Computed values

NaYBe13Se15 (No. 188) was studied in HSE06 hybrid DFT, where its volume equals 17.6 Å³ per atom. Within r2SCAN meta-GGA, Sc2Hf3Ir3Cu2Sn2Sb3 (No. 160) is found to have a volume of 20.5 Å³ per atom. Na2Li2BaMo3O12 (I41/acd) (no spin) was studied in r2SCAN meta-GGA, where its volume equals 14.1 Å³ per atom. Within r2SCAN meta-GGA, Ni17CuSn4Te2Se2 (No. 99) is found to have a volume of 14.0 Å³ per atom. NaPd2GaSe4 (No. 129) was studied in HSE06 hybrid DFT, where its volume equals 22.5 Å³ per atom. Sb3O4F7 (P21/m) was studied in r2SCAN+rVV10, where its volume equals 12.7 Å³ per atom. Sc4Rh3Sn (R-3m) was studied in r2SCAN meta-GGA, where its volume equals 18.1 Å³ per atom. Ti4C3Te (No. 194) was studied in r2SCAN meta-GGA, where its volume equals 12.5 Å³ per atom. KMg12O10F5 (No. 123) was studied in r2SCAN meta-GGA, where its volume equals 10.2 Å³ per atom. Sr2MnO3I (P4/nmm) was studied in r2SCAN+rVV10, where its volume equals 18.1 Å³ per atom. Within r2SCAN meta-GGA, ThTiN2 (No. 59) is found to have a volume of 13.5 Å³ per atom. Within r2SCAN+D4, germanium monosulfide (No. 62) is found to have a volume of 21.3 Å³ per atom. Within r2SCAN meta-GGA, Sn2B2O7 (No. 12) is found to have a volume of 9.8 Å³ per atom. pyrochlore Lu2V2O7 was studied in r2SCANh, where its volume equals 11.0 Å³ per atom. Within r2SCAN meta-GGA, YZr2TaSnC3 (No. 186) is found to have a volume of 15.6 Å³ per atom. Within HSE06 hybrid DFT, In3N (Pm-3m) is found to have a volume of 26.5 Å³ per atom. When Ca (Fm-3m) is measured, the volume is 43.34 Å³/atom (diffraction). Within r2SCAN+rVV10, fcc calcium is found to have a volume of 42.7 Å³ per atom. Within GGA-PBEsol, LaZr4C2N3 (No. 166) is found to have a volume of 13.1 Å³ per atom. Within r2SCAN meta-GGA, CsRbTeCl2F4 (P-1) is found to have a volume of 25.9 Å³ per atom. Within r2SCAN meta-GGA, Li2Mo3Se4 (No. 2) is found to have a volume of 18.8 Å³ per atom. Pb4La2O11 (No. 14) was studied in r2SCAN meta-GGA, where its volume equals 14.4 Å³ per atom. RhIr8HgAl8 (No. 129) was studied in r2SCAN meta-GGA, where its volume equals 13.9 Å³ per atom. Within r2SCAN meta-GGA, Mo8RuZn (C2/m) is found to have a volume of 15.3 Å³ per atom. Ba5Sb2O2 (Cmmm) was studied in r2SCAN meta-GGA, where its volume equals 33.4 Å³ per atom. Cs10P2Te3 (No. 65) was studied in r2SCAN meta-GGA, where its volume equals 50.0 Å³ per atom. Sc3Ti3N5 (Cm) was studied in r2SCAN meta-GGA, where its volume equals 11.3 Å³ per atom. Li2MgB4C4 (C2/c) was studied in r2SCAN+rVV10, where its volume equals 8.4 Å³ per atom. ordered Ba0.5Sr0.5SiP2 (No. 82) was studied in HSEsol, where its volume equals 23.1 Å³ per atom. NaNiV3O9 (Ama2) was studied in GGA-PBEsol, where its volume equals 15.2 Å³ per atom. When Sm3Sb5O12 (I-43m) is measured, the volume is 16.80 Å³/atom (diffraction). Sm3Sb5O12 (I-43m) was studied in r2SCAN meta-GGA, where its volume equals 16.4 Å³ per atom. Al3SbBr6 (No. 4) was studied in r2SCAN meta-GGA, where its volume equals 34.9 Å³ per atom. WPt3 (P-3m1) was studied in r2SCAN meta-GGA, where its volume equals 15.4 Å³ per atom.